DFT results

* BiSb3S3Te3 [R3m], -3% uniaxial strain parallel to [100]: PET-OMat-S+D3(BJ) (machine-learned potential) cell volume per atom 28.0 Å3/atom
* alpha-Sn [Fd-3m]: LDA cell volume per atom 33.0 Å3/atom; vs observed: volume = 34.19 Å³/atom (diffraction)
* HfO2 [Pca21], -0.8% uniaxial strain parallel to [010]: PET-MAD-S 1.6+D3(BJ) (machine-learned potential) cell volume per atom 11.0 Å3/atom; vs observed: unstrained HfO2 (P21/c): volume = 11.53 Å³/atom (diffraction)
* Mg2Cd2ZnHgTe6 [C2], (100) in-plane biaxial strain of +1%: LDA cell volume per atom 31.9 Å3/atom
* ScGaN2 [C2/m], (001) in-plane biaxial strain of +2%: LDA cell volume per atom 10.4 Å3/atom
* Bi2Si3O9 [P63/m]: PBE+D3(BJ) cell volume per atom 13.9 Å3/atom
* ScRh3Co3P4 [Pm], -2.4% uniaxial strain parallel to [010]: PBEsol cell volume per atom 12.3 Å3/atom
* Nb3TaO8 [C222], at p = 4 GPa: PET-OMAD-S (machine-learned potential) cell volume per atom 11.5 Å3/atom
* SnSi4Ge5 [Cm]: PET-OMat-S (machine-learned potential) cell volume per atom 23.3 Å3/atom
* NbMoPt6 [P-6m2], +1% uniaxial strain parallel to [0001]: rev-vdW-DF2 cell volume per atom 15.6 Å3/atom
* CdSnO2 [P4mm]: SevenNet-0+D3(BJ) (machine-learned potential) cell volume per atom 15.6 Å3/atom
* CoNiSi4 [C2/m], +3% uniaxial strain along [001]: PBE cell volume per atom 13.2 Å3/atom
* MoFeAl [I4mm]: PBEsol cell volume per atom 12.9 Å3/atom
* L10 NiCu [P4/mmm], +0.5% uniaxial strain along [110]: MEAM (force field) cell volume per atom 11.4 Å3/atom
* Y3Ge6N11 [P4bm], (001) in-plane biaxial strain of +1%: PBEsol cell volume per atom 13.6 Å3/atom
* CuMn2BiSe4 [Cm], +2% uniaxial strain parallel to [010]: PBEsol cell volume per atom 24.0 Å3/atom